DFT results

LiBS2 (lithium metathioborate) (space group #33) / DFT (r2SCAN) / average volume per atom 14.9 Å³/atom
HfSe5 (space group #63) / r2SCAN+D4 / average volume per atom 26.3 Å³/atom
La8Mg4Ga2Ge2O23 (space group P1) / r2SCAN+U / average volume per atom 12.2 Å³/atom
CsBO2 (cesium metaborate) (space group #166) / r2SCAN+rVV10 / average volume per atom 19.9 Å³/atom [measured: CsBO2 (R-3c): volume = 18.71 Å³/atom (diffraction)]
LaBr2 (space group P-3m1) / r2SCAN+rVV10 / average volume per atom 33.4 Å³/atom [measured: LaBr2 (P63/mmc): volume = 33.71 Å³/atom (diffraction)]
Hf2NbWC4 (space group #59) / DFT (r2SCAN) / average volume per atom 11.5 Å³/atom
Fe3Te4 (space group Fd-3m) / DFT (r2SCAN) / average volume per atom 25.2 Å³/atom
Na2Si25C24H15I (space group P1) / DFT (r2SCAN) / average volume per atom 12.3 Å³/atom
Ni7Be5 (space group #164) / DFT (r2SCAN) / average volume per atom 9.0 Å³/atom
FeCr2O4 (iron chromite) (space group #141) / r2SCAN+U / average volume per atom 10.6 Å³/atom [measured: FeCr2O4 (Fd-3m): volume = 10.50 Å³/atom (diffraction)]
LaGdO3 (space group Pnma) / DFT (r2SCAN) / average volume per atom 15.8 Å³/atom
NaTlTe2 (space group #122) / r2SCAN+rVV10 / average volume per atom 38.7 Å³/atom
Nd2NiO4 (space group #71) / r2SCAN+U / average volume per atom 13.8 Å³/atom [measured: Nd2NiO4 (Cmce): volume = 12.98 Å³/atom (diffraction)]
PbHfO3 (lead hafnate) (space group #55) / DFT (r2SCAN) / average volume per atom 14.1 Å³/atom [measured: volume = 14.12 Å³/atom (diffraction)]
Bi3Sb2I5F10 (space group P-1) / r2SCAN+D4 / average volume per atom 22.6 Å³/atom
CuScTi2S6 (space group #149) / DFT (r2SCAN) / average volume per atom 18.7 Å³/atom